Computed values

## SnGe2 [#164]
DFT (PBEsol) results
remark: doubtful: two programs disagree under PBEsol; metallic, and in good metals electrons carry most of the heat; the lattice part leaves out scattering by electrons, so may be too high
average lattice thermal conductivity at 300 K: 18.57 W/m·K
phonon thermal conductivity κph in the plane normal to c at 300 K: 19.22 W/m·K
phonon thermal conductivity along the c-axis at 300 K: 17.29 W/m·K
average lattice thermal conductivity of the isotopically pure crystal at 300 K: 19.99 W/m·K

## Al3PAs2 [#44], external pressure of 8 GPa
PET-OMat-S (machine-learned potential) results
average lattice thermal conductivity at 300 K: 38.31 W/m·K
average lattice thermal conductivity of the isotopically pure crystal at 300 K: 38.31 W/m·K

## gallium mononitride, biaxially strained by +3% in the (11-20) plane
PET-MAD-S 1.6 (machine-learned potential) results
average lattice thermal conductivity at 300 K: 152.5 W/m·K
phonon thermal conductivity κph in the plane normal to c at 300 K: 157.5 W/m·K
phonon thermal conductivity along the c-axis at 300 K: 142.5 W/m·K
average lattice thermal conductivity of the isotopically pure crystal at 300 K: 199.0 W/m·K
experimental value: GaN (P63mc): thermal conductivity = 2.2 W/(cm K), or 220 W/(m K) (n-type), thermal conductivity = 2 W/(cm K) (single crystal, 1e+18 carriers per cm³, in the basal plane, 298 K, n-type, laser flash); unstrained GaN (P63mc): thermal conductivity = 200 W/(m K) (along c)

## magnesium monoxide [#136]
PET-MAD-S 1.6+D3(BJ) (machine-learned potential) results
average lattice thermal conductivity at 300 K: 77.11 W/m·K
phonon thermal conductivity κph in the plane normal to c at 300 K: 68.88 W/m·K
phonon thermal conductivity along the c-axis at 300 K: 93.57 W/m·K
average lattice thermal conductivity of the isotopically pure crystal at 300 K: 84.05 W/m·K
experimental value: MgO (Fm-3m): thermal conductivity = 37.7 W/(m K) (298 K), thermal conductivity = 36 W/(m K) (filler material), thermal conductivity = 38 W/(m K) (polycrystal, 311 K, spectroscopically pure)

## Ni2LuYSb2 [#115], superlattice with a 1 + 1 repeat
DFT (PBEsol) results
average lattice thermal conductivity at 300 K: 6.726 W/m·K
phonon thermal conductivity κph in the plane normal to c at 300 K: 6.810 W/m·K
phonon thermal conductivity along the c-axis at 300 K: 6.558 W/m·K
average lattice thermal conductivity of the isotopically pure crystal at 300 K: 6.827 W/m·K

## In3AlN4 [#215]
r2SCAN meta-GGA results
average lattice thermal conductivity at 300 K: 74.39 W/m·K
average lattice thermal conductivity of the isotopically pure crystal at 300 K: 75.40 W/m·K

## Cu3CsS2 [#164]
PET-MAD-S 1.6+D3(BJ) (machine-learned potential) results
average lattice thermal conductivity at 300 K: 1.350 W/m·K
phonon thermal conductivity κph in the plane normal to c at 300 K: 1.468 W/m·K
phonon thermal conductivity along the c-axis at 300 K: 1.116 W/m·K
average lattice thermal conductivity of the isotopically pure crystal at 300 K: 1.352 W/m·K

## AlGa2As3 [#119], external pressure of 1.5 GPa
PET-OMat-S+D3(BJ) (machine-learned potential) results
average lattice thermal conductivity at 300 K: 30.20 W/m·K
phonon thermal conductivity κph in the plane normal to c at 300 K: 32.67 W/m·K
phonon thermal conductivity along the c-axis at 300 K: 25.27 W/m·K
average lattice thermal conductivity of the isotopically pure crystal at 300 K: 30.65 W/m·K

## γ-indium(II) selenide, external pressure of 6 GPa
PET-OMat-S+D3(BJ) (machine-learned potential) results
average lattice thermal conductivity at 300 K: 6.970 W/m·K
phonon thermal conductivity κph in the plane normal to c at 300 K: 7.567 W/m·K
phonon thermal conductivity along the c-axis at 300 K: 5.775 W/m·K
average lattice thermal conductivity of the isotopically pure crystal at 300 K: 7.082 W/m·K
experimental value: InSe (γ, R3m) at ambient pressure: thermal conductivity = 1.74 W/(m K) (along c), thermal conductivity = 8.5 W/(m K) (in the basal plane)

## ZrCuSiAs-type LaZnAsO [P4/nmm]
PET-MAD-S 1.6 (machine-learned potential) results
average lattice thermal conductivity at 300 K: 6.256 W/m·K
phonon thermal conductivity κph in the plane normal to c at 300 K: 7.770 W/m·K
phonon thermal conductivity along the c-axis at 300 K: 3.229 W/m·K
average lattice thermal conductivity of the isotopically pure crystal at 300 K: 6.300 W/m·K

## V2BiScO8 [#119]
r2SCAN meta-GGA results
average lattice thermal conductivity at 300 K: 2.006 W/m·K
phonon thermal conductivity κph in the plane normal to c at 300 K: 1.966 W/m·K
phonon thermal conductivity along the c-axis at 300 K: 2.085 W/m·K
average lattice thermal conductivity of the isotopically pure crystal at 300 K: 2.006 W/m·K

## Be3CdZn3Te7 [R3m]
PET-OMAD-S (machine-learned potential) results
average lattice thermal conductivity at 300 K: 7.448 W/m·K
phonon thermal conductivity κph in the plane normal to c at 300 K: 8.701 W/m·K
phonon thermal conductivity along the c-axis at 300 K: 4.941 W/m·K
average lattice thermal conductivity of the isotopically pure crystal at 300 K: 7.867 W/m·K

## boron nitride [#187]
rev-vdW-DF2 results
remark: doubtful: two programs disagree under rev-vdW-DF2
average lattice thermal conductivity at 300 K: 224.4 W/m·K
phonon thermal conductivity κph in the plane normal to c at 300 K: 334.2 W/m·K
phonon thermal conductivity along the c-axis at 300 K: 4.841 W/m·K
average lattice thermal conductivity of the isotopically pure crystal at 300 K: 275.9 W/m·K
experimental value: BN (P63/mmc): thermal conductivity = 390 W/(m K) (polycrystal, in the basal plane, 295 K, steady state); BN (cubic, F-43m): thermal conductivity = 749 W/(m K) (300 K); BN (hexagonal, P63/mmc): thermal conductivity = 3 W/(m K) (along c, approximate value)

## Mg3HgSe4 [P-43m], +2.4% biaxial strain in the (111) plane
PET-MAD-S 1.6 (machine-learned potential) results
average lattice thermal conductivity at 300 K: 3.206 W/m·K
phonon thermal conductivity κph in the plane normal to c at 300 K: 3.219 W/m·K
phonon thermal conductivity along the c-axis at 300 K: 3.180 W/m·K
average lattice thermal conductivity of the isotopically pure crystal at 300 K: 3.288 W/m·K

## MgCdAs4 [F222], 1 + 1 superlattice
r2SCAN meta-GGA results
average lattice thermal conductivity at 300 K: 4.882 W/m·K
average lattice thermal conductivity of the isotopically pure crystal at 300 K: 4.927 W/m·K

## Ga2ZnGeN4 [#121]
PET-MAD-S 1.6+D3(BJ) (machine-learned potential) results
average lattice thermal conductivity at 300 K: 92.98 W/m·K
phonon thermal conductivity κph in the plane normal to c at 300 K: 92.68 W/m·K
phonon thermal conductivity along the c-axis at 300 K: 93.58 W/m·K
average lattice thermal conductivity of the isotopically pure crystal at 300 K: 104.9 W/m·K